Computed values

Experimentally, HgSO4 (Pmn21) has a formation enthalpy of -707.4 kJ/mol, or -1.222 eV/atom (powder, standard thermochemical table). We ran GGA-PBE on HgSO4 (space group F-43m, no. 216) and found that its enthalpy of formation is -0.83 eV per atom. Experiment gives MnI2O6 (phase not stated) a formation enthalpy of -161.3 kcal/mol, or -0.7772 eV/atom (298 K, solubility versus temperature). We ran PBE+U on MnI2O6 (space group P21, no. 4) and found that its enthalpy of formation is -1.17 eV per atom. We ran GGA-PBEsol on Sr3Mn2O8 (space group R-3m) and found that its enthalpy of formation is -2.39 eV per atom. We ran GGA-PBE on SnGe3O8 (space group Cmmm, no. 65) (remark: doubtful: it includes the strain energy of another functional's geometry) and found that its enthalpy of formation is -1.58 eV per atom. We ran GGA-PBEsol on gallium aluminum phosphide (GaAlP2) (space group P2/m, no. 10) and found that its enthalpy of formation is -0.28 eV per atom. When gallium aluminum arsenide (Ga5AlAs6) (space group Cm, no. 8) is calculated with LDA (remark: doubtful: it includes the strain energy of another functional's geometry), the enthalpy of formation is -0.35 eV per atom. We ran PW91 on VPtSe2Te2 (space group P2/m) (remark: doubtful: it includes the strain energy of another functional's geometry) and found that its enthalpy of formation is -0.36 eV per atom. When Ti4Mo2CN (space group P-3m1, no. 164) is calculated with r²SCAN, the enthalpy of formation is -0.69 eV per atom. When indium aluminum antimonide (InAlSb2) (space group Cm, no. 8) is calculated with AM05, the enthalpy of formation is 0.04 eV per atom. We ran optB88-vdW on ZnGeN2 (space group P-6m2, no. 187) and found that its enthalpy of formation is 0.59 eV per atom. When magnesium zinc selenide (MgZnSe2) (space group R3m, no. 160) is calculated with MACE-MPA-0 (machine-learned potential), the enthalpy of formation is -0.98 eV per atom. When Al4PN3 (space group P-43m, no. 215) is calculated with GGA-PBE, the enthalpy of formation is -0.89 eV per atom. When intermetallic W2Ta (space group I4/mmm, no. 139) is calculated with rSCAN, the enthalpy of formation is -0.12 eV per atom. We ran GGA-PBE on Ca8ZnCuO10 (space group R-3m) and found that its enthalpy of formation is -2.51 eV per atom. When calcium zirconium titanium oxide (Ca2ZrTiO6) (space group Amm2, no. 38) is calculated with MACE-MPA-0+D3(BJ) (machine-learned potential), the enthalpy of formation is -3.33 eV per atom. In experiments on FeAs (Pnma), the formation enthalpy is -43.51 kJ/mol (westerveldite, 298.15 K). We ran GGA-PBEsol on MnP-type FeAs (space group Pnma) and found that its enthalpy of formation is -0.32 eV per atom. When lanthanum barium copper oxide (La2Ba2CuO6) (space group I4/mmm, no. 139) is calculated with GGA-PBE, the enthalpy of formation is -2.48 eV per atom. When AsGaSe2Te (space group R3m) is calculated with vdW-DF-C09 (remark: doubtful: it includes the strain energy of another functional's geometry), the enthalpy of formation is -0.19 eV per atom. When barium lead tin oxide (Ba2PbSnO6) (space group P4/mmm, no. 123) is calculated with GGA-PBE, the enthalpy of formation is -1.91 eV per atom. We ran GGA-PBE on Cd5S4Se (space group Immm, no. 71) and found that its enthalpy of formation is -0.49 eV per atom. When HfO2 (P21/c) is measured, the formation enthalpy is -1144.7 kJ/mol, or -3.9547 eV/atom (monoclinic, 298 K). When monoclinic HfO2 is calculated with SevenNet-l3i5 (machine-learned potential), the enthalpy of formation is -3.56 eV per atom. When SnSi7C8 (space group P3m1) is calculated with r²SCAN (remark: doubtful: it includes the strain energy of another functional's geometry), the enthalpy of formation is -0.14 eV per atom. We ran GGA-PBEsol on GaAlBP3 (space group P3m1, no. 156) and found that its enthalpy of formation is -0.24 eV per atom. We ran GGA-PBE on scandium manganese oxide (ScMnO3) (space group R-3c, no. 167) and found that its enthalpy of formation is -2.44 eV per atom.